Simulation summary

We ran PBEsol on GeSi7 [Pm, no. 6] (+1.2% [001] uniaxial strain) and found that its lowest zone-center optical phonon frequency (negative if imaginary) is 76.66 cm⁻¹.
When Si2GeSn [P-4m2, no. 115] ((001) biaxial strain, ε = -1%) is calculated with GFN1-xTB (tight binding), the lowest zone-center optical phonon frequency (negative if imaginary) is 31.74 cm⁻¹.
We ran PBEsol on β-trisilicon tetranitride (ε_biax = +2.4% in the (0001) plane, all other strains zero) and found that its lowest zone-center optical phonon frequency (negative if imaginary) is 186.4 cm⁻¹ and its mean clamped-ion dielectric constant is 4.398. In the lab, unstrained Si3N4 (P63/m) shows an electronic permittivity of 4.
We ran SevenNet-0+D3(BJ) (machine-learned potential) on potassium lithium tantalum oxide (KLiTa2O6) [Pmm2, no. 25] and found that its lowest zone-center optical phonon frequency (negative if imaginary) is 73.32 cm⁻¹.
When Al3PAsSb [P3m1] is calculated with PET-MAD-S 1.6 (machine-learned potential), the lowest zone-center optical phonon frequency (negative if imaginary) is 58.93 cm⁻¹.
When ZnTe [P6422] is calculated with Stillinger-Weber (force field) (remark: doubtful: it relaxed to a cell whose proportions differ from the given one's by over 8%), the lowest zone-center optical phonon frequency (negative if imaginary) is 58.44 cm⁻¹.
When CuAu-ordered InGaP2 [P-4m2, no. 115] is calculated with SevenNet-l3i5+D3(BJ) (machine-learned potential), the lowest zone-center optical phonon frequency (negative if imaginary) is 86.93 cm⁻¹.
When dhcp palladium is calculated with GFN1-xTB (tight binding), the lowest zone-center optical phonon frequency (negative if imaginary) is 36.52 cm⁻¹.